With r²SCAN, we obtain for ordered Cd₀.₈Mg₀.₂O in I4/m a volume of 12 Å³/atom. In experiments on ZrSi (Cmcm), the volume is 17.49 Å³/atom (diffraction). With PET-OMat-S (machine-learned potential), we obtain for beta-zirconium monosilicide in Cmcm a volume of 18 Å³/atom. Calculations on Mg4CdSnS6 in P2/m with SCAN yield a volume of 19 Å³/atom. Calculations on TiMg₆Se₈ in Fm-3m with SevenNet-l3i5 (machine-learned potential) yield a volume of 22 Å³/atom. With PBEsol, we obtain for ZnMn₆Ge in P-6m2 a volume of 11 Å³/atom. With r²SCAN, we obtain for 4H-germanium carbide (-1.5% strain applied along the [0001] axis) a volume of 12 Å³/atom. Calculations on CrPbF₆ in R-3 with PET-OMat-S (machine-learned potential) yield a volume of 18 Å³/atom. Calculations on C4H9NO4Se in Pc (at 2 GPa) with HSE06+D3 yield a volume of 9 Å³/atom. With LDA, we obtain for CSe2 in P42/mnm (at 0.5 GPa, started as P41212) a volume of 25 Å³/atom. With PBEsol, we obtain for CrTa₁₁ in Cmmm (+2.4% (001) biaxial strain) a volume of 18 Å³/atom. Calculations on AuCuNi₆ in P2/m with PET-OMat-S (machine-learned potential) yield a volume of 12 Å³/atom. With HSE06, we obtain for PtRbCsH₄ in I-4m2 a volume of 23 Å³/atom. Calculations on Si₂Ge₃C in P3m1 with PBEsol yield a volume of 18 Å³/atom. With PBEsol, we obtain for HfVO4 in C2/m (+2.4% biaxial strain in the (001) plane) a volume of 13 Å³/atom. With PBEsol, we obtain for Al₂In₆N₃As₅ in R3m a volume of 22 Å³/atom. With r²SCAN, we obtain for OsCr₈ in I4/mmm a volume of 12 Å³/atom. Calculations on KNCO in R3m with vdW-DF2 yield a volume of 20 Å³/atom. When FeCl3 (R-3) is measured, the volume is 23.04 Å³/atom (diffraction). With r2SCAN+rVV10, we obtain for molysite (iron(III) chloride) in R-3 (remark: not the ground state) a volume of 23 Å³/atom. With r²SCAN, we obtain for MoSiGe in P3212 (-0.75% biaxial strain in the (11-20) plane) a volume of 14 Å³/atom. Calculations on Zr₂La₂SiO₉ in C2/m with SevenNet-l3i5+D3(BJ) (machine-learned potential) yield a volume of 14 Å³/atom. Calculations on Pb₂NiBa in Cmcm with HSE06 yield a volume of 28 Å³/atom. When C4H6O2S2 (P-1) at ambient pressure is measured, the volume is 10.92 Å³/atom (153 K, diffraction). With PET-MAD-S 1.6+D3(BJ) (machine-learned potential), we obtain for C4H6O2S2 in P-1 (at 4.5 GPa) a volume of 9 Å³/atom. With HSE06, we obtain for GaAg₅Mn₂ in Pbam (remark: not the ground state) a volume of 17 Å³/atom. With SevenNet-0+D3(BJ) (machine-learned potential), we obtain for ZnSr₂O₃ in P-3m1 a volume of 14 Å³/atom. With HSE06, we obtain for PbCd2HgSe4 in Fmm2 a volume of 32 Å³/atom. Calculations on CdMo₂C in R3m with r²SCAN yield a volume of 14 Å³/atom. Calculations on CuMo₄GeC₂ in P-6m2 with HSE06 yield a volume of 13 Å³/atom. Calculations on NiPtCo₆ in C2/m (+1.2% strain applied along the [100] axis) with EAM (force field) yield a volume of 11 Å³/atom. When WSe2 (P63/mmc) at ambient pressure is measured, the volume is 20.26 Å³/atom (diffraction). Calculations on WSe₂ (tungsten(IV) selenide) in P-6m2 (at 4 GPa) with GFN1-xTB (tight binding) yield a volume of 19 Å³/atom. With r2SCAN+D3(BJ), we obtain for Ge2S3H2 in R-3 (+0.75% biaxial strain in the (0001) plane) a volume of 20 Å³/atom. Calculations on ZrTe₂ (zirconium(IV) telluride) in P6₃mc with LDA yield a volume of 28 Å³/atom. Experimentally, C10H6B2F4N4 (C2/m) has a volume of 10.73 Å³/atom (150 K, diffraction). Calculations on C10H6B2F4N4 in C2/m with rVV10 yield a volume of 10 Å³/atom.